First-principles data

compound; space group; case; observed; method; result
CsCrO2; I-42d; -; -; r2SCAN meta-GGA; calculated band gap 0.0 eV
MnB2O4; C2/c; double counting: following, kelvin: 600; -; PBEsol+DMFT at 600 K; "percentage of magnetic-ion-derived states at the poorer edge of the DMFT gap Eg, reported as 0 if Eg is zero or set by a wide band 61 %; average long-lived magnetic moment of the Mn atoms from DMFT 4.9 Bohr magnetons"
B1 potassium fluoride; -; -; band gap 11.0 eV; HSE06 hybrid DFT; calculated band gap 8.4 eV
LuNi2Pb; Fm-3m; -; -; r2SCAN meta-GGA; V/N 17 Å³ per atom
YAuBi; Pnma; -; -; r2SCAN meta-GGA; "D_calc 10.60 g/cm³; energy relative to competing phases 156 meV per atom; crystal binding energy relative to isolated atoms 3.96 eV/atom; D(EF) 0.39 per eV per atom"
CdInGaTe4; I-4; -; -; HSE06+D3; "calculated smallest valence-to-conduction band separation at the same k-point 1.89 eV; D_calc 6.03 g/cm³; energy relative to competing phases -6 meV per atom"
Nb5AuBeGe; Fmmm; -; -; r2SCAN meta-GGA; E_form -0.3 eV/atom
AcRhTe; F-43m; -; -; r2SCAN meta-GGA; magnetic moment per atom 0.0 μ_B/atom
NiFe2O4; Ima2; -; NiFe2O4 (trevorite, Fd-3m): formation enthalpy -1070.5 kJ/mol (298 K); r²SCAN+U; E_form -1.5 eV/atom
Co2V3O10; C2; -; -; r2SCAN meta-GGA; V/N 9 Å³ per atom
BiCuP2Se6; P-31c; -; band gap 1.2 eV (powder, 295 K, diffuse reflectance); r²SCAN+D4; calculated band gap 1.0 eV
AcCuOSe; P4/nmm; -; -; r²SCANh; E_form -2.3 eV/atom
K3LiSiO4; C2; -; K3LiSiO4 (P21/c): volume 15.41 Å³/atom (diffraction); r2SCAN meta-GGA; V/N 16 Å³ per atom
LiFe6Ge4; R-3m; -; LiFe6Ge4 (monoclinic, C2/m): density 7.1 g/cm³ (directly measured, not X-ray density); DFT (PBE); "D_calc 7.37 g/cm³; energy relative to competing phases -14 meV per atom; crystal binding energy relative to isolated atoms 4.36 eV/atom; D(EF) 0.53 per eV per atom"
(C2H6O)(Cl2); P2_1/m; -; -; r²SCAN+D4; "D_calc 1.53 g/cm³; energy relative to competing phases 299 meV per atom"
FeNiP4; P21; -; -; r2SCAN meta-GGA; calculated smallest valence-to-conduction band separation at the same k-point 0.62 eV
LiMnVF6; P4_2nm; -; -; r2SCAN meta-GGA; E_form -3.1 eV/atom
SbO2F; C2/m; -; -; r²SCAN+rVV10; magnetic moment per atom 0.0 μ_B/atom
MnFe2NbO6; P1; -; -; r2SCAN meta-GGA; "D_calc 5.42 g/cm³; crystal binding energy relative to isolated atoms 5.71 eV/atom"
Mn3VO4; Pm-3m; -; -; PBE+U; D_calc 5.17 g/cm³
PdTl6Pb; I4/m; -; -; r2SCAN meta-GGA; calculated band gap 0.0 eV
Ba3GeO; Pnma; -; -; r2SCAN meta-GGA; "D_calc 5.35 g/cm³; energy relative to competing phases -29 meV per atom; crystal binding energy relative to isolated atoms 4.08 eV/atom"
KNaFeO(PO4); P21/m; -; -; r2SCAN meta-GGA; "largest atomic magnetic moment 3.52 Bohr magnetons; saturation magnetization 0.00 T; energy of the lowest non-ferromagnetic order relative to the ferromagnetic state -327 meV per magnetic atom"
K3VOS3; Cmc2_1; -; -; DFT (PBE); calculated band gap 2.1 eV